Computed values

* HgZn₄S₃Se₂ in Imm2, #44, +1.2% (100) biaxial strain: DFT-PBEsol cell volume per atom 22.0 Å3/atom
* SiGe₇ in P-4m2, #115, -1.5% [001] uniaxial strain: AM05 cell volume per atom 22.6 Å3/atom
* MgNbVO₆ in Cm, #8: LDA+U cell volume per atom 11.3 Å3/atom
* Sr₂SnO₄ in P2₁/c, #14: MACE-MPA-0 (machine-learned potential) cell volume per atom 17.0 Å3/atom
* Se₂S in P2₁, #4, under an applied pressure of 8 GPa: HSE06+D3 cell volume per atom 20.8 Å3/atom
* Cu₅Zn₄Ga in P4/mmm, #123: DFT-r2SCAN cell volume per atom 12.6 Å3/atom
* CrPt₄Zn in P4/mmm, #123: DFT-PBEsol (remark: not the ground state) cell volume per atom 14.0 Å3/atom
* Hf3ZrPd4Ge4 in Cm, +0.5% uniaxial strain along [100]: DFT-PBEsol cell volume per atom 17.1 Å3/atom
* Ta₄Hf₅ in P-3m1, #164: SevenNet-0 (machine-learned potential) cell volume per atom 20.2 Å3/atom
* Sr₂PtCu in P6₃/mmc, #194, -1.5% (0001) biaxial strain: DFT-r2SCAN cell volume per atom 31.5 Å3/atom
* AgGaO2 in Pna21, -0.5% biaxial strain in the (100) plane: DFT-r2SCAN cell volume per atom 13.7 Å3/atom [observed: unstrained AgGaO2 (Pna21): volume = 13.59 Å³/atom (293 K, diffraction)]
* hcp Hf in P6₃/mmc, #194: DFT-PBEsol cell volume per atom 21.5 Å3/atom [observed: volume = 22.38 Å³/atom (diffraction)]
* C₂₀H₁₄N₂O₈ in P-1, #2: r2SCAN+D4 cell volume per atom 9.5 Å3/atom [observed: volume = 9.84 Å³/atom (296 K, diffraction)]
* Sc2Ni9Ga in P4/mmm: DFT (LDA) (remark: doubtful) cell volume per atom 11.4 Å3/atom
* Cu4PtAl5 in P4/mmm: PET-OMat-S (machine-learned potential) cell volume per atom 13.6 Å3/atom
* C₂H₅NO₂ in P2₁, #4, under an applied pressure of 4 GPa: HSE06+D3 cell volume per atom 6.8 Å3/atom [observed: C2H5NO2 (P21) at ambient pressure: volume = 7.91 Å³/atom (294 K, diffraction)]
* Cu2B2S3Se in Pc: AM05+U cell volume per atom 14.5 Å3/atom
* V₂CrMn in P4/mmm, #123: MS-B86bl cell volume per atom 11.9 Å3/atom
* CdHg₃MgSe₅ in R3m, #160, under an applied pressure of 1.5 GPa: DFT-PBEsol cell volume per atom 27.5 Å3/atom
* TaPtS2Te2 in P2/m: r2SCAN+D3(BJ) cell volume per atom 24.1 Å3/atom
* C₆H₄S₄ in P2₁/c, #14, under an applied pressure of 3 GPa: PET-MAD-S 1.6+D3(BJ) (machine-learned potential) cell volume per atom 11.5 Å3/atom [observed: C6H4S4 (P21/c) at ambient pressure: volume = 13.96 Å³/atom (150 K, diffraction)]
* CrCo2 in Cm: DFT-PBEsol cell volume per atom 10.3 Å3/atom
* IrAl₈ in I4/mmm, #139: DFT-HSE06 cell volume per atom 15.4 Å3/atom
* ZrTi₂MoZn₂ in Cmmm, #65, -1.5% [001] uniaxial strain: DFT-PBEsol cell volume per atom 16.1 Å3/atom
* GeSi₁₁ in P31m, #157: GFN1-xTB (tight binding) cell volume per atom 22.2 Å3/atom
* Co₃Si in Pm-3m, #221, spins antiparallel between neighbouring (111) planes: optB86b-vdW cell volume per atom 10.3 Å3/atom
* MgZn₅O₆ in C222, #21, -1.6% (010) biaxial strain: DFT-PBEsol cell volume per atom 11.7 Å3/atom
* PuZn₂ in Fd-3m, #227: DFT-HSE06 cell volume per atom 19.6 Å3/atom [observed: volume = 19.47 Å³/atom (diffraction)]
* NbPt in Pnma: DFT-HSE06 cell volume per atom 16.4 Å3/atom
* bismuthinite (Bi2S3) in Pnma: MACE-MPA-0+D3(BJ) (machine-learned potential) cell volume per atom 24.4 Å3/atom [observed: volume = 25.11 Å³/atom (diffraction)]
* CO₂ in P4₂/mnm, #136, under an applied pressure of 2 GPa: rVV10 cell volume per atom 12.1 Å3/atom [observed: CO2 (Pa-3) at ambient pressure: volume = 14.82 Å³/atom (150 K, diffraction)]
* In5GaSe6 in Cm: PET-OMAD-S+D3(BJ) (machine-learned potential) cell volume per atom 26.6 Å3/atom